Compound  Symmetry  Case  Functional  Result  lab value
MnInAlF6  P312  -  r²SCAN+U and HSE06  elastic constant C11 79.9 GPa; elastic constant C12 53.8 GPa; elastic constant C13 25.3 GPa; elastic constant C33 39.3 GPa; elastic constant C44 9.8 GPa; elastic constant C15 3.8 GPa  -
SrGaSn  P6_3/mmc  -  r²SCAN  root-mean-square displacement of Sr along one axis at 298 K 0.111 Å; root-mean-square displacement of Ga along one axis at 298 K 0.118 Å; root-mean-square displacement of Sn along one axis at 298 K 0.100 Å  -
BiIn2S4  P4/nnc  at 300 K  r²SCAN+rVV10  frequency at which the normalised accumulated lattice thermal conductivity reaches 50% 29 cm⁻¹; frequency at which the normalised accumulated lattice thermal conductivity reaches 90% 98 cm⁻¹  -
paracostibite (cobalt antimony sulfide)  -  at 300 K  r²SCAN  phonon thermal conductivity 15 W m-1 K-1; phonon thermal conductivity of the isotopically pure crystal 15 W m-1 K-1; polycrystalline lattice thermal conductivity (100 nm grain size) 7.4 W m-1 K-1; phononic thermal diffusivity 6.9 mm²/s; volumetric heat capacity at constant volume 2.21 MJ/(m³ K); anharmonic linewidth/frequency (heat-capacity-weighted, %) 0.37  thermal conductivity = 7.86 W/(m K) (polycrystal, 98% dense, 300 K, laser flash with DSC heat capacity)
TaP (tantalum phosphide)  I4_1md  p-type transport  HSE06 with spin–orbit coupling  thermopower at 300 K for a doping level of 1e+18 cm⁻³ 1 uV/K; thermopower at 300 K for a doping level of 1e+19 cm⁻³ 10 uV/K; thermopower at 300 K for a doping level of 1e+20 cm⁻³ 53 uV/K; thermopower at 300 K for a doping level of 1e+21 cm⁻³ 23 uV/K  -
Ba3MgTaNbO9  P3m1  -  r²SCAN  dimensionless Fröhlich coupling strength for electrons 2.74; polaron binding energy for electrons 199 meV; electron effective mass including polaronic renormalisation 1.7 mₑ; hole Fröhlich parameter αh 3.84; Eb (hole polaron) 284 meV; hole effective mass including the polaron correction 5.0 mₑ  -
Eu2SiO3Cl2  I4/m  at 300 K  r²SCAN  phonon thermal conductivity 0.77 W m-1 K-1; phonon thermal conductivity of the isotopically pure crystal 0.77 W m-1 K-1; polycrystalline lattice thermal conductivity (100 nm grain size) 0.67 W m-1 K-1; phononic thermal diffusivity 0.43 mm²/s; volumetric heat capacity at constant volume 1.81 MJ/(m³ K); anharmonic linewidth/frequency (heat-capacity-weighted, %) 4.3  -
wolframite-type indium tantalate  -  -  r²SCAN  root-mean-square displacement of In along one axis at 298 K 0.065 Å; root-mean-square displacement of Ta along one axis at 298 K 0.058 Å; root-mean-square displacement of O along one axis at 298 K 0.076 Å  -